GFN1-xTB (tight binding) gives ordered InSb$_{0.25}$As$_{0.5}$P$_{0.25}$ (space group P-42m, no. 111) (remark: without LO-TO splitting) a highest-frequency Γ mode without LO–TO splitting of 318 cm-1. DFT-PBE predicts that defect chalcopyrite ZnGa2Se4 (space group I-4) has a hole effective mass (harmonic mean over directions) of 0.275 mₑ. MACE-MPA-0 (machine-learned potential) predicts that Co4HfZrGe4 (space group Cmmm) has a mean atomic volume of 14.6 Å³ per atom. PET-OMAD-S (machine-learned potential) gives GaBAs$_{2}$ (space group P-4m2, no. 115) (in the AlBAs$_{2}$ lattice) a polycrystalline shear modulus in the Voigt-Reuss-Hill approximation of 55.04 GPa, a Young's modulus (Voigt–Reuss–Hill average) of 136.2 GPa, an elastic stiffness c11 of 172.1 GPa, an elastic stiffness c12 of 30.86 GPa, an elastic stiffness c13 of 54.13 GPa and an elastic stiffness c33 of 156.6 GPa. TPSS gives TaVO$_{4}$ (space group Cmmm, no. 65) (NSP calculation) (remark: doubtful: it includes the strain energy of another functional's geometry) an energy relative to the ferromagnetically initialized configuration of 627.2 meV per V atom. DFT (r2SCAN) predicts that eta2-AlCu (+1% equibiaxial strain in (001)) has a mean atomic volume of 13.9 Å³ per atom. Measurements on unstrained AlCu (C2/m) find a volume of 14.03 Å³/atom (diffraction). MACE-MPA-0 (machine-learned potential) gives MnCrTi$_{2}$ (space group Fm-3m, no. 225) a lowest ω$_{opt}$(Γ) (< 0 if imaginary) of 198.2 cm-1. DFT-PBE predicts that VWC$_{2}$ (space group P-6m2, no. 187) has a formation energy of -0.17 eV/atom.